## TlAt (0 0 1) (space group Fm-3m), slab thickness = 14.0 Å
HISS results
calculated smallest valence-to-conduction band gap at the same k-point: 2.736 eV

## HgZn5Se3Te3 (space group Cm), substitutional bismuth on the tellurium site (Bi_Te) (site 2 of 3), sublattice concentration 1/9
SevenNet-l3i5 (machine-learned potential) results
ΔE_sub: 1.63 eV

## LaNiRhSn2 (space group P4/nmm)
PET-OMat-S (machine-learned potential) results
G_H: 35.63 GPa
Hill-averaged Young's modulus: 95.32 GPa
C11: 144.5 GPa
C12: 63.34 GPa
C13: 83.61 GPa
C33: 132.1 GPa

## Ti3GaC (space group Cmmm), neutral titanium antisite on the gallium site (Ti_Ga), cell size N_atoms = 30
GGA-PBEsol results
density of states within about 0.4 eV of the Fermi energy: 0.714 states/eV per atom

## Nb3MoAl2C2 (space group P3m1), substitutional chromium on the niobium site (Cr_Nb) (site 1 of 3), sublattice concentration 1/12
r²SCAN results
ΔE_sub: 1.60 eV

## SrAg2RhF8 (space group P2/m)
HSE12s results
largest on-site spin moment: 0.341 μ_B

## B3P2As (space group P3m1), (11-20) surface, 8.1 Å film
r²SCAN results
ionization potential: 5.72 eV

## ferroelectric LiTaO3 (space group R3c), substitutional iron on the lithium site (Fe_Li), sublattice concentration 1/8
PBEsol+SOC results
net spin magnetisation per cell: 3.02 μ_B
largest on-site spin moment: 3.165 μ_B
magnitude of the largest atomic orbital magnetic moment: 0.256 μ_B

## ordered PbS0.75Te0.25 (space group Cm), neutral sulfur vacancy defect (Vac_S) (4-fold site), 32-atom supercell, referenced to the pure elements
BEEF-vdW results
remark: doubtful: it includes the strain energy of another functional's geometry
formation enthalpy: 2.08 eV

## Ni2PtF8 (0 0 1) (space group C2/m), slab thickness = 12.5 Å
HSE results
remark: not the ground state
⟨d_NN⟩: 1.942 Å
height difference between the highest and lowest nuclei in the film: 10.97 Å
minimum interatomic distance: 1.895 Å

## HfO2 (1 1 0) (space group C2/m), slab thickness = 8.9 Å
MACE-MPA-0+D3(BJ) (machine-learned potential) results
γ_surf: 0.99 J/m^2

## Y2Sc3AlN6 (space group Pm)
HSE03 results
calculated largest spacing between adjacent energy levels near the Fermi level: 0.905 eV
calculated electronic gap between occupied and empty levels: 0.905 eV

## ordered Mg0.4Cd0.6S0.2Se0.8 (space group R3m)
LAK results
calculated energy band gap: 1.92 eV

## Ga2SSe2 (space group Cm)
r²SCAN results
calculated energy band gap: 1.04 eV

## La3Au2Si4 (0 1 0) (space group C2/m), slab thickness = 4.2 Å
GGA-PBEsol results
WF: 3.66 eV

## 1T-ZrTe2 (space group P-3m1), substitutional potassium on the zirconium site (K_Zr), sublattice concentration 1/9
OFR2 results
remark: doubtful: it includes the strain energy of another functional's geometry
ΔE_sub: 3.27 eV

## ordered PtSSe0.5Te0.5 (space group P2_1/m)
rev-vdW-DF2 results
density of states within about 0.4 eV of the Fermi energy: 0.272 states/eV per atom

## In5Ga2P5As2 (space group Cm), substitutional germanium on the gallium site (Ge_Ga) (next to 4 P), sublattice concentration 1/6
r2SCAN+D3(BJ) results
remark: doubtful
ΔE_sub: 1.44 eV

## Ti2TaGe6 (0 0 1) (space group C222), slab thickness = 6.7 Å
HSE results
remark: doubtful: it includes the strain energy of another functional's geometry
γ_surf: 1.80 J/m^2

## Sc3GaN4 (space group C2/m), neutral N vacancy (next to 2 Ga and 4 Sc), 32-atom cell, from the pure elements
LDA results
remark: doubtful: it includes the strain energy of another functional's geometry
formation enthalpy: 3.28 eV

## AcCN2F (space group P21/m), (010) surface, 8.2 Å film
HSE results
ionization potential: 5.46 eV

## Na2TlPS4 (space group I-42m)
GGA-PBEsol results
volume per atom: 24.2 A^3/atom

## gamma-ZrH
r²SCAN results
volume per atom: 13.1 A^3/atom
expt.: volume = 13.01 Å³/atom (diffraction)

## ordered Ga0.4Al0.6As0.2Sb0.8 (0 1 0) (space group Cm), slab thickness = 8.6 Å
GGA-PBEsol results
γ_surf: 0.60 J/m^2